compound  space group  system  method  result  observed
ScCuSTe  #25  -  DFT (PBEsol)  lattice constant a 3.935 Å; lattice constant b 4.726 Å; lattice constant c 4.446 Å; density 5.387 g/cm³; mean distance to the nearest neighbour 2.438 Å  -
TaNbRu5Co  #71  -  DFT (PBE)  lattice constant a 5.461 Å; lattice constant b 5.464 Å; lattice constant c 7.712 Å; density 12.10 g/cm³; mean distance to the nearest neighbour 2.729 Å; shortest distance from Ta to its first shell of neighbours 2.729 Å  -
PdNi3Ge2Si2  #6  +2% biaxial strain in the (001) plane  DFT (PBE)  lattice constant a 5.681 Å; lattice constant b 3.390 Å; lattice constant c 5.780 Å; density 7.218 g/cm³; mean distance to the nearest neighbour 2.375 Å; shortest distance from Si to its first shell of neighbours 2.320 Å  -
h-boron nitride  #194  -  rev-vdW-DF2  lattice constant a 2.513 Å; lattice constant c 6.567 Å; density 2.296 g/cm³; mean distance to the nearest neighbour 1.451 Å  a = 2.5, c = 6.7 Å (hexagonal), density = 2.27 g/cm³ (hexagonal, ceramic, sintered)
Y2Mn3Ge5  Ibam  -  DFT (PBE)  lattice constant a 9.742 Å; lattice constant b 12.39 Å; lattice constant c 5.636 Å  -
Ti2VC3  #71  -1% biaxial strain in the (100) plane  DFT (PBEsol)  lattice constant a 3.006 Å; lattice constant b 4.189 Å; lattice constant c 8.897 Å; density 5.415 g/cm³; mean distance to the nearest neighbour 2.091 Å; shortest distance from Ti to its first shell of neighbours 2.095 Å  -
CdHgZn2S4  P3m1  +2.4% biaxial strain in the (0001) plane  DFT (PBEsol)  lattice constant a 4.039 Å; lattice constant c 12.88 Å; density 5.222 g/cm³; mean distance to the nearest neighbour 2.394 Å; shortest distance from Hg to its first shell of neighbours 2.526 Å; longest distance from Hg to its first shell of neighbours 2.529 Å  -
Ga2PSb  #115  -  DFT (PBEsol)  lattice constant a 4.076 Å; lattice constant c 5.792 Å; density 5.043 g/cm³; mean distance to the nearest neighbour 2.458 Å; shortest distance from Sb to its first shell of neighbours 2.593 Å; longest distance from Sb to its first shell of neighbours 2.593 Å  -
Mn4Co11Ge5  R-3m  -  DFT (PBE)  lattice constant a 4.046 Å; lattice constant c 49.59 Å  -
NbPdCo2Si4  #6  at 8 GPa  DFT (PBEsol)  lattice constant a 4.467 Å; lattice constant b 3.783 Å; lattice constant c 5.812 Å; density 7.282 g/cm³; mean distance to the nearest neighbour 2.332 Å; mean distance from the Nb site to its 16 nearest neighbours 2.863 Å  -
TaNbCN  #8  at 6 GPa  DFT (PBE)  lattice constant a 7.697 Å; lattice constant b 2.985 Å; lattice constant c 5.168 Å; density 11.29 g/cm³; mean distance to the nearest neighbour 2.219 Å; shortest distance from Nb to its first shell of neighbours 2.222 Å  -
YRe2SiC  #63  -  DFT (r2SCAN)  lattice constant a 3.945 Å; lattice constant b 10.86 Å; lattice constant c 7.256 Å; density 10.71 g/cm³; mean distance to the nearest neighbour 2.202 Å; shortest distance from Si to its first shell of neighbours 2.466 Å  -
TiMoTe4  -  sheet  DFT (PBEsol)  lattice constant a 3.278 Å; lattice constant b 6.436 Å; mean distance to the nearest neighbour 2.730 Å; height between the outermost atoms 4.184 Å; shortest distance from Ti to its first shell of neighbours 2.720 Å; longest distance from Ti to its first shell of neighbours 3.278 Å  -
anatase titania  #141  -3% biaxial strain in the (110) plane  DFT (PBEsol)  lattice constant a 3.780 Å; lattice constant c 9.277 Å; density 4.009 g/cm³; mean distance to the nearest neighbour 1.924 Å; shortest distance from Ti to its first shell of neighbours 1.924 Å; longest distance from Ti to its first shell of neighbours 1.961 Å  unstrained TiO2 (anatase, I41/amd): a = 3.782, c = 9.502 Å (single crystal, diffraction), density = 3.894 g/cm³ (298 K)
WMoO6  #85  +1.5% biaxial strain in the (001) plane  DFT (PBE)  lattice constant a 5.358 Å; lattice constant c 8.095 Å; density 5.372 g/cm³; mean distance to the nearest neighbour 1.826 Å; shortest distance from W to its first shell of neighbours 1.751 Å; longest distance from W to its first shell of neighbours 1.921 Å  -
Cd3ZnS4  Cmmm  -  DFT (PBEsol)  lattice constant a 7.565 Å; lattice constant b 10.62 Å; lattice constant c 3.788 Å; density 5.795 g/cm³; mean distance to the nearest neighbour 2.540 Å  -
ZrMoN2  #187  -  DFT (r2SCAN)  lattice constant a 2.983 Å; lattice constant c 5.699 Å; density 8.136 g/cm³; mean distance to the nearest neighbour 2.192 Å; shortest distance from Mo to its first shell of neighbours 2.146 Å; longest distance from Mo to its first shell of neighbours 2.146 Å  -
Y3ScIn2N6  Pmmm  +1% biaxial strain in the (001) plane  DFT (r2SCAN)  lattice constant a 3.413 Å; lattice constant b 4.805 Å; lattice constant c 10.07 Å; density 6.289 g/cm³; mean distance to the nearest neighbour 2.378 Å; shortest distance from N to its first shell of neighbours 2.324 Å  -
Ga3AlAs4  Pm  -  DFT (PBEsol)  lattice constant a 6.940 Å; lattice constant b 4.015 Å; lattice constant c 13.21 Å; density 4.836 g/cm³; mean distance to the nearest neighbour 2.459 Å; β of the conventional cell 90.00 °  -
HfSnSi2O8  I-4m2  +1% biaxial strain in the (110) plane  DFT (PBEsol)  lattice constant a 6.535 Å; lattice constant c 6.065 Å; density 6.173 g/cm³; mean distance to the nearest neighbour 1.714 Å; shortest distance from Hf to its first shell of neighbours 2.094 Å; longest distance from Hf to its first shell of neighbours 2.257 Å  -
GST124 (GeSb2Te4)  #119  -  DFT (r2SCAN)  lattice constant a 6.080 Å; lattice constant c 12.04 Å; density 6.165 g/cm³; mean distance to the nearest neighbour 3.009 Å  GeSb2Te4 (stable, layered, R-3m): density = 6.467 g/cm³ (calculated from lattice parameters)
Sr2HfZrO6  #225  -  DFT (r2SCAN)  lattice constant a 8.256 Å; density 6.385 g/cm³; mean distance to the nearest neighbour 2.228 Å  -
Sr2HfNbO6  #123  -  DFT (PBE)  lattice constant a 4.105 Å; lattice constant c 8.224 Å; density 6.503 g/cm³; mean distance to the nearest neighbour 2.212 Å  -
WMoSi4  #67  +2% biaxial strain in the (010) plane  DFT (PBEsol)  lattice constant a 4.617 Å; lattice constant b 7.775 Å; lattice constant c 9.233 Å; density 7.857 g/cm³; mean distance to the nearest neighbour 2.577 Å; shortest distance from W to its first shell of neighbours 2.605 Å  -